First-principles data

According to PBE0, WMo2S2Se2Te2 [P3m1] (-3% biaxial strain in the (0001) plane, other dimensions held) has a calculated min. direct gap of 1.499 eV.

According to r2SCAN+D3(BJ), MoNb2TaS8 [Pmm2] (uniaxial [100] strain of -0.5%) has a unit-cell parameter a of 3.276 Å, a b of 12.20 Å, a unit-cell parameter c of 5.719 Å, a calculated density of 5.225 g/cm³, a nearest-neighbor distance averaged over all atoms of 2.442 Å and a shortest S–neighbor distance in the first coordination shell of 2.424 Å.

At the rVV10 level, Ga3AlS4I4 [Cm] shows a V/N of 30 A^3/atom.

At the PBEsol level, TaLaMg2O6 [R-3] shows an absorption edge at α = 10 μm⁻¹ of 4.441 eV, a 589 nm reflectivity of 13.32 %, a real refractive index (589 nm) of 2.150, an optical constant k at λ = 589 nm of 0.000, a real refractive index (193 nm) of 2.007 and an optical constant k at λ = 193 nm of 1.188.

At the PET-OMat-S (machine-learned potential) level, Sn2Cd3S3Se2 [R3m] shows an enthalpy of formation of -0.5 eV per atom.

At the HSE06 level, Hg2MgPb3Te6 [Cmmm] (under an applied pressure of 4 GPa) shows a calculated energy gap of 0.0 eV.

At the TASK level, Zr3O [P6322] (+1% biaxial strain in the (0001) plane) shows a density of states within about 0.2 eV of the Fermi energy of 0.542 states/eV per atom.

According to PBEsol, PbO2 [I41/amd] has a V/N of 16 A^3/atom. Experimentally, PbO2 (P42/mnm) has a volume of 13.88 Å³/atom (diffraction).

According to PBEsol, CoPdNi4 [C2/m] (-3% uniaxial strain along [100]) has a density of states within about 0.2 eV of the Fermi energy of 1.387 states/eV per atom, a spin polarization ratio near the Fermi energy of -76.74 %, a max. atomic spin moment ms of 1.815 μB, an E_strained − E_unstrained of 5.389 meV atom⁻¹ and a uniaxial normal stress (compression negative) of -4.697 GPa.

At the PBEsol+DMFT level, TiHf2SiC4 [P3m1] (P3m1 atomic arrangement with 20% mixed pairs) shows a calculated energy gap of 0.8 eV.

According to HSE06, SrMoO4 [I41/amd] has an elastic modulus C33 of 144.2 GPa, an elastic modulus C44 of 23.40 GPa, a polycrystalline Poisson's ratio ν (Hill average) of 0.336, an aggregate compressional wave velocity VP of 4.824 km s⁻¹, a transverse wave speed cT in a polycrystalline solid of 2.399 km s⁻¹ and a Debye temperature from elastic wave velocities of 312.4 K. In experiments on SrMoO4 (I41/a), the Poisson's ratio is 0.3, the longitudinal speed of sound is 5.106 km/s (298 K, Hill average from single-crystal elastic constants, ultrasonic pulse), the transverse speed of sound is 2.712 km/s (Hill average from single-crystal elastic constants, ultrasonic pulse) and the Debye temperature is 373 K (calorimetric, relaxation calorimetry).

According to LC-ωPBE, TiS3 [P21/m] has a calculated energy gap of 5.8 eV. Measurements on it find a band gap of 1.0 eV.

At the optPBE-vdW level, BeLiP [P63/mmc] shows an enthalpy of formation of -0.6 eV per atom.

At the r2SCAN level, HgZn2Te3 [P1] (uniaxial [001] strain of -1.2%) shows a V/N of 28 A^3/atom.

At the r2SCAN-L level, Ba4Pd2Au [R-3m] (remark: doubtful: it includes the strain energy of another functional's geometry) shows an enthalpy of formation of -0.6 eV per atom.

At the r2SCAN level, chalcopyrite ZnGeP2 [I-42d] shows a conduction-band effective mass of 0.36 m_e.